Calculated properties

formula & symmetry & system & functional & remark & result & lab value \\
\hline
tetragonal Sr$_2$ZrTiO$_6$ & I4/m, no. 87 & at 3 GPa & CHGNet 0.3.0 (machine-learned potential) & - & atomic volume 13 Å^3/atom & - \\
trigonal MgCd$_2$Zn$_5$S$_8$ & P3m1, no. 156 & - & PBE & - & E$_{form}$ -0.8 eV per atom & - \\
trigonal In$_3$P$_2$As & P3m1, no. 156 & P3m1 order with 33% unlike pairs & PBE & - & calculated lowest direct band-gap energy E$_{dir}$ 0.403 eV & - \\
tetragonal NaSbMn$_2$O$_6$ & P4mm, no. 99 & - & PBE+U & - & E$_{form}$ -1.7 eV per atom & - \\
rhombohedral TlAuP$_2$ & R3m, no. 160 & - & BLYP & - & density of states within about 0.2 eV of the Fermi energy 0.614 states/eV per atom; ⟨v$_F$⟩ 5.795 10⁵ m/s & - \\
tetragonal Hf$_2$GeTiO$_8$ & P-42m, no. 111 & - & PBE & - & calculated lowest direct band-gap energy E$_{dir}$ 2.872 eV & - \\
trigonal SnSi$_5$C$_6$ & P3m1, no. 156 & -2.4% biaxial strain in the (0001) plane & MACE-MPA-0 (machine-learned potential) & - & strain energy 21.11 meV atom⁻¹; half-trace of the in-plane stress tensor (compression negative) -12.67 GPa & - \\
pyrite-type NiS2 & Pa-3 & +1% biaxial strain in the (001) plane & PET-MAD-S 1.6 (machine-learned potential) & - & atomic volume 15 Å^3/atom & unstrained NiS2 (Pa-3): volume 15.33 Å³/atom (diffraction) \\
ZrSSe & P2/m & - & optB88-vdW & - & E$_{form}$ -1.7 eV per atom & - \\
rhombohedral ZnHgTe$_2$ & R3m, no. 160 & +1% biaxial strain in the (0001) plane & PBE & without LO-TO splitting & highest-frequency Γ mode without LO–TO splitting 163 cm-1 & - \\
Al3Mo2 & Fmmm & - & PBEsol & - & atomic volume 16 Å^3/atom & - \\
trigonal Cd$_2$HgSTe$_2$ & P3m1, no. 156 & - & PET-MAD-S 1.6 (machine-learned potential) & without LO-TO splitting & highest-frequency Γ mode without LO–TO splitting 242 cm-1 & - \\
trigonal CaZn$_2$P$_2$ & P-3m1, no. 164 & - & PBEsol & doubtful & average high-frequency dielectric constant 11.40; static refractive index n(0) averaged over directions 3.376 & - \\
rhombohedral V$_3$S$_2$ & R32, no. 155 & - & PBE & - & lowest ω$_{opt}$(Γ) (< 0 if imaginary) 165.9 cm-1 & - \\
tetragonal TaVC$_2$ & P4/mmm, no. 123 & - & PBEsol & - & elastic stiffness c13 117.8 GPa; elastic stiffness c33 749.8 GPa; elastic stiffness c44 184.8 GPa & - \\
hexagonal salt of tartar & P6$_3$/mmc, no. 194 & +3% uniaxial strain along [0001], other dimensions held & HSE06@PBE & - & calculated VBM–CBM gap 4.9 eV & - \\
trigonal Ru$_6$Rh$_7$Co & P3m1, no. 156 & +1% biaxial strain in the (0001) plane & PBE & - & net magnetic moment μ 0.1 μB/atom & - \\
6H-zinc monosulfide & P6$_3$mc, no. 186 & started as P63mc (form 1) & LDA & - & E$_{form}$ -0.9 eV per atom & ZnS (F-43m): formation enthalpy -205.98 kJ/mol (298 K, more stable of two crystalline forms) \\
monoclinic GaAlSe$_3$ & C2/m, no. 12 & +2% biaxial strain in the (001) plane, other dimensions held & PBE & - & strain energy 7.067 meV atom⁻¹; half-trace of the in-plane stress tensor (compression negative) 2.578 GPa & - \\
HgTaO3 & Pm-3m & - & PBE & - & density of states within about 0.2 eV of the Fermi energy 0.311 states/eV per atom; G$_H$ 67.56 GPa; E$_{VRH}$ 182.0 GPa; elastic stiffness c11 356.9 GPa; elastic stiffness c12 119.4 GPa; elastic stiffness c44 45.45 GPa & - \\
hexagonal Ti$_3$Pb & P6$_3$/mmc, no. 194 & - & PBEsol & - & E$_{form}$ -0.1 eV per atom & - \\
tetragonal La$_3$FeAl$_2$O$_9$ & P4/mmm, no. 123 & - & CHGNet 0.3.0 (machine-learned potential) & - & atomic volume 11 Å^3/atom & - \\
Ga4AlAs5 & Cm & +2% uniaxial strain along [010] & GLLB-SC & - & m$_h$* (harmonic average over directions) 0.103 mₑ & - \\
Ba2TiSnO6 & P4/mmm & -1.6% biaxial strain in the (100) plane & PBEsol & - & atomic volume 13 Å^3/atom & - \\
Zn2SSe & P3m1 & - & mBJ & - & calculated lowest direct band-gap energy E$_{dir}$ 3.081 eV & - \\
delta′-dititanium nitride & - & +1.5% biaxial strain in the (001) plane & LDA & - & density of states within about 0.2 eV of the Fermi energy 0.435 states/eV per atom; strain energy 8.506 meV atom⁻¹; half-trace of the in-plane stress tensor (compression negative) 7.083 GPa & - \\
WC-type VN & P-6m2 & - & PBE & - & atomic volume 9 Å^3/atom & VN (Fm-3m): volume 8.77 Å³/atom (diffraction) \\
GeS & - & sheet & PBE & - & electron affinity (EA) 4.4 eV & - \\
cubic In$_3$GaAs$_4$ & P-43m, no. 215 & - & SevenNet-0 (machine-learned potential) & without LO-TO splitting & highest-frequency Γ mode without LO–TO splitting 200 cm-1 & - \\
orthorhombic Pb$_2$SnSSe$_2$ & Immm, no. 71 & -0.75% uniaxial strain along [100] & PET-OMat-S (machine-learned potential) & - & strain energy 0.217 meV atom⁻¹; uniaxial stress (tension positive) -0.325 GPa & - \\
tetragonal HfTi$_3$Se$_8$ & I-42m, no. 121 & on the lattice of HfZr3Se8 & PBEsol & doubtful: the gap is so narrow that the bands may be crossed or inverted & calculated VBM–CBM gap 0.1 eV & - \\
Ge7Se6Te & C2/m & - & MACE-MPA-0 (machine-learned potential) & - & lowest ω$_{opt}$(Γ) (< 0 if imaginary) -44.88 cm-1 & - \\